Crystal & Symmetry & Case & measured & Method & Remark & Volume [Å³/atom] \\
\hline
L1₂-ordered AgPt3 & - & uniaxial [111] strain of +0.75% & unstrained AgPt3 (Pm-3m): volume = 14.83 Å³/atom (diffraction) & EAM (force field) & - & 15.1 \\
ScI3 & #176 & starting from the P63/m structure & - & PET-OMAD-S+D3(BJ) (machine-learned potential) & doubtful: it relaxed to a cell whose proportions differ from the given one's by over 8% & 35.1 \\
In5GaP3Sb3 & P3m1 & - & - & DFT-r2SCAN & - & 29.4 \\
Ni3Te4 & R-3m & at 20 GPa & - & HISS & - & 16.8 \\
Sr4N2FBr & R-3m & - & - & DFT-r2SCAN & - & 21.7 \\
ordered Mo0.25W0.75Co2 & #115 & - & - & SevenNet-l3i5 (machine-learned potential) & - & 12.1 \\
CsCl-type IrTi & - & - & IrTi (P4/mmm): volume = 15.21 Å³/atom (diffraction) & DFT (LDA) & - & 14.4 \\
LaB4C4 & P-6m2 & +2.4% biaxial strain in the (0001) plane & - & DFT-r2SCAN & - & 13.6 \\
HgPb3Se4 & #123 & - & - & PET-OMAD-S (machine-learned potential) & - & 27.1 \\
MoB3 & #166 & - & - & DFT-PBEsol & - & 9.0 \\
B2 CoFe & Pm-3m & +1.5% biaxial strain in the (110) plane & unstrained CoFe (Pm-3m): volume = 11.66 Å³/atom (diffraction) & DFT-PBEsol & - & 11.2 \\
C10H6Al2F4N4 & #12 & - & - & r2SCAN+D3(BJ) & - & 11.6 \\
Cd2ZnHgTe4 & Pmm2 & - & - & DFT-r2SCAN & - & 33.5 \\
Zn4Cd3HgTe8 & #160 & - & - & DFT-PBEsol & - & 31.1 \\
SnNbHf2S8 & #10 & uniaxial [001] strain of +1% & - & rVV10 & - & 22.5 \\
antifluorite Rb2O & - & at 1 GPa & Rb2O (Fm-3m) at ambient pressure: volume = 25.52 Å³/atom (diffraction) & MACE-MPA-0 (machine-learned potential) & - & 25.7 \\
Pt3Pd3Ge8 & #10 & ordering with P2/m symmetry, 0% of pairs unlike & - & PET-OMat-S (machine-learned potential) & - & 18.2 \\
In4PAsSb2 & #40 & - & - & DFT-r2SCAN & - & 31.0 \\
C9H7N5 & #2 & - & volume = 10.68 Å³/atom (293 K, diffraction) & rVV10 & - & 9.9 \\
LiAlSe2 & Fdd2 & - & - & SCAN & - & 23.0 \\
HgGe2SnS4 & #65 & - & - & PET-OMat-S (machine-learned potential) & - & 21.7 \\
SnSe & #166 & - & SnSe (Fm-3m): volume = 27.27 Å³/atom (diffraction) & r2SCAN+rVV10 & - & 28.7 \\
Bi3NaCs & #69 & - & - & PET-OMAD-S (machine-learned potential) & - & 41.3 \\
Ti3Ni4 & R-3 & - & volume = 13.03 Å³/atom (293 K, diffraction) & DFT-r2SCAN & - & 12.9 \\